Crystal & Space group & Case & observed & Theory & Calculated energy band gap [eV] \\
\hline
dimagnesium plumbide & - & (110)-cut slab, about 10 Å thick, with Cd for the outermost Pb & - & GGA-PBE & 0.00 \\
rhombohedral InBiAsSb & R3m & - & - & GGA-PBEsol & 0.00 \\
monoclinic hafnium titanate & Pc & - & HfTiO4 (orthorhombic, Pbcn): optical gap = 3.42 eV (film, annealed, indirect allowed transition, XPS Hf:Ti 0.38:0.62, optical absorption) & HSEsol & 4.56 \\
Pb2GeSn & Pmm2 & - & - & GGA-PBEsol & 0.00 \\
cubic disodium molybdate & Fd$\bar{3}$m & - & optical gap = 4.57 eV (absorption edge from [F(R)hv]^2 plot, UV-Vis diffuse reflectance) & HSE06@PBE & 6.34 \\
BAlP2 & R3m & (11-20) surface, 8.8 Å film & - & HSE & 1.18 \\
monoclinic MoSSe & Pm & - & MoSSe (P3m1): band gap = 1.96 eV (film, 1 layer, 13 K, scanning tunnelling spectroscopy) & DFT-LDA & 0.59 \\
InTe & - & sheet & - & GGA-PBEsol & 1.68 \\
TaTe2 & R-3m & sheet, 1 layer & bulk TaTe2 (C2/m): band gap = 0 eV (metallic, no gap) & GGA-PBE & 0.00 \\
orthorhombic NbW$_2$TiO$_8$ & Pmmm & - & - & PBE+U & 0.00 \\
chalcopyrite zinc germanium diphosphide & - & - & band gap = 2.2 eV (chalcopyrite, 298 K) & r2SCAN+D3(BJ) & 1.45 \\
monoclinic VNbMn$_2$O$_7$ & Cm & - & - & PBEsol0 & 2.52 \\
orthorhombic ZnCd$_2$SeTe$_2$ & Imm2 & - & - & DFT-LDA & 0.35 \\
γ-indium(II) selenide & - & free-standing 2D crystal, 2 layers & InSe (R3m): band gap = 1.47 eV (nanostructure, 5 layers, 300 K, Photoluminescence) & PBE+D3(BJ) & 1.03 \\
monoclinic Sn$_3$GeS$_8$ & P2/m & free-standing 2D crystal, 2 layers & - & PBE0@PBE & 2.70 \\
trigonal Zn$_2$MgO$_3$ & P31m & - & Zn2MgO3 (alloy, P63mc): band gap = 3.99 eV (film, optical transmission) & HSE06@PBE & 3.31 \\